| formula | space group | case | expt. | theory | remark | highest phonon wavenumber at q = 0 (without LO–TO splitting) [cm-1] |
|---|---|---|---|---|---|---|
| strontium titanate | P21/m, #11 | -1.5% [001] uniaxial strain | unstrained SrTiO3 (cubic perovskite, Pm-3m): highest zone-centre phonon 546 cm⁻¹ (earlier experimental reports) | PBEsol | without LO-TO splitting | 832 |
| NiPSe | Pmn21 | - | - | MACE-MPA-0 (machine-learned potential) | without LO-TO splitting | 310 |